First-principles data

1. TaNb2CN2 (space group P3m1), on the lattice of TaW2CN2: GGA-PBEsol electronic density of states near the Fermi level (within about 0.2 eV) 0.376 states/eV per atom
2. AlPt2Cu5 (space group C2/m): GGA-PBEsol electronic density of states near the Fermi level (within about 0.2 eV) 0.325 states/eV per atom
3. Ta2WS4Se2 (space group P3m1): r²SCAN+D3(BJ) electronic density of states near the Fermi level (within about 0.2 eV) 0.571 states/eV per atom
4. FeS (space group P-6m2): LDA (remark: not the ground state) electronic density of states near the Fermi level (within about 0.2 eV) 1.018 states/eV per atom, mean Fermi speed 2.365 10⁵ m/s, spin polarization ratio near the Fermi energy -49.91 %, largest local spin magnetic moment μ_spin 1.679 Bohr magnetons, E_MCA (positive: easy axis, negative: easy plane) 0.377 meV atom⁻¹, MCA energy density (+ easy axis, − easy plane) 4.997 MJ/m³ [measured: FeS (NiAs type, P63/mmc): magnetic anisotropy constant = 0.01 MJ/m³; FeS (P-62c): ordered moment = 3.21 μB (for Fe)]
5. Ca2In (space group Cmcm), under 1.5 GPa: LDA (remark: doubtful) electronic density of states near the Fermi level (within about 0.2 eV) 0.767 states/eV per atom
6. KTlZn2Bi2 (space group P-3m1): optB88-vdW electronic density of states near the Fermi level (within about 0.2 eV) 0.065 states/eV per atom
7. PbCrF6 (space group R-3): GGA-PBEsol electronic density of states near the Fermi level (within about 0.2 eV) 0.860 states/eV per atom, spin polarization ratio near the Fermi energy 100 %
8. Sc2ZrTiCo4 (space group P4/mmm), biaxially strained by +1.2% in the (100) plane: r²SCAN+rVV10 (remark: doubtful) electronic density of states near the Fermi level (within about 0.2 eV) 0.389 states/eV per atom, spin polarization ratio near the Fermi energy 58.69 %, largest local spin magnetic moment μ_spin 1.287 Bohr magnetons, E_strain 3.339 meV atom⁻¹, ⟨σ_∥⟩ (tension positive) 2.946 GPa
9. RuNiGe2Si2 (space group R-3m): GGA-PBEsol electronic density of states near the Fermi level (within about 0.2 eV) 0.393 states/eV per atom
10. LaZn4 (space group Cmcm), +1.8% shear strain between [001] and [100]: GGA-PBEsol electronic density of states near the Fermi level (within about 0.2 eV) 0.608 states/eV per atom, E_strain 0.994 meV atom⁻¹, shear stress 0.925 GPa
11. MgZr4N5 (space group I4/m): PBEsol+SOC electronic density of states near the Fermi level (within about 0.2 eV) 0.226 states/eV per atom
12. W2Ru3Ni (space group Cm), biaxially strained by -2.4% in the (100) plane: GGA-PBEsol electronic density of states near the Fermi level (within about 0.2 eV) 0.988 states/eV per atom, E_strain 18.43 meV atom⁻¹, ⟨σ_∥⟩ (tension positive) -8.102 GPa
13. BiTiO3 (space group P6_3/mmc), lattice parameters set to GdTiO3 values: LDA electronic density of states near the Fermi level (within about 0.2 eV) 0.518 states/eV per atom
14. CaIrO3-type Fe2O3, biaxially strained by +2.4% in the (010) plane: GGA-PBEsol electronic density of states near the Fermi level (within about 0.2 eV) 0.956 states/eV per atom, spin polarization ratio near the Fermi energy -98.35 %, largest local spin magnetic moment μ_spin 3.728 Bohr magnetons [measured: unstrained Fe2O3 (α, corundum, R-3c): ordered moment = 5 μB (for Fe)]
15. FeSi (space group Pm-3m), -1% [001] uniaxial strain: r²SCAN electronic density of states near the Fermi level (within about 0.2 eV) 0.268 states/eV per atom, E_strain 1.461 meV atom⁻¹, uniaxial stress (+ tensile, − compressive) -4.641 GPa
16. CaCoAgSi2 (space group I-4m2), lattice parameters set to CaCoCuSi2 values: WC electronic density of states near the Fermi level (within about 0.2 eV) 0.679 states/eV per atom, spin polarization ratio near the Fermi energy -5.85 %, largest local spin magnetic moment μ_spin 0.386 Bohr magnetons